Computed values

| Crystal | Symmetry | Case | Functional | Remark | Calculated E_g [eV] | experimental value |
|---|---|---|---|---|---|---|
| Os2U | P63/mmc, #194 | (10-10) face, film 14.0 angstroms in thickness | HSE06 | - | 0.00 | - |
| Al5CuNi2 | R3m, #160 | (11-20) face, film 5.6 angstroms in thickness | HSE03 | - | 0.00 | - |
| RbLi2AcBi2 | P-3m1 | - | HSE03 | - | 1.02 | - |
| Pb4SnS2Se3 | Cm | (010) surface, 6.4 Å film | TM | - | 0.60 | - |
| Ge2LaRh | Cmcm, #63 | (001) face, film 8.7 angstroms in thickness | HISS | - | 0.00 | - |
| S2SiSnTe2 | P21, #4 | - | r2SCAN+D3(BJ) | doubtful: two programs disagree under rev-vdW-DF2 | 1.63 | - |
| CdHgSe2 | Cm, #8 | (010) face, film 10.8 angstroms in thickness | HISS | - | 1.77 | - |
| F4K2Ni | I4/mmm, #139 | (001) face, film 19.4 angstroms in thickness | r2SCAN | not the ground state | 2.53 | - |
| Cd4MgS6Zn | P1, #1 | - | evGW0@r2SCAN | - | 2.88 | - |
| BaCdBiF | - | (100) film, about 9 Å thick (on the ordered crystal's own axes), with Sb for the outermost Bi | PBEsol | - | 0.63 | - |
| 1T-CoSe2 | - | sheet, number of layers: 1 | LDA | - | 0.00 | bulk CoSe2 (pyrite, Pa-3): band gap = 0 eV (a metal, no gap) |
| Sc8C2N3 | C2/m | (110) surface, 5.5 Å film | HSE06 | - | 0.00 | - |
| Al2Sn4Sr3 | C2/m, #12 | (010) face, film 9.1 angstroms in thickness | v2-sregTM | - | 0.00 | - |
| Mg5STe4 | Imm2, #44 | - | evGW0@r2SCAN | - | 3.54 | - |
| MgSe2Zn | Pna21, #33 | - | HSE06 | - | 3.03 | - |
| MnP-type GeNi | - | (010) face, film 3.4 angstroms in thickness | LDA | - | 0.00 | - |
| Mn3P | I-4, #82 | - | HSE06 | - | 0.00 | band gap = 0 eV (a metal, no gap) |
| Nb12SSe3 | Fm-3, #202 | - | HSE06 | - | 0.00 | - |
| CrRu3 | Imm2, #44 | (100) face, film 4.0 angstroms in thickness | HISS | - | 0.00 | - |
| LaNi4Y2Zn2 | C2/m, #12 | (010) face, film 6.2 angstroms in thickness | HSE06 | - | 0.00 | - |
| CdCu3La2Sn4 | P-4m2, #115 | - | r2SCAN-L | - | 0.00 | - |
| Pt8V | I4/mmm, #139 | (110) face, film 5.9 angstroms in thickness | WC | - | 0.00 | - |
| K2O4U | I4/mmm, #139 | - | HSEsol | - | 3.97 | - |
| S2Sb | C2/m, #12 | - | HSEsol | - | 1.39 | - |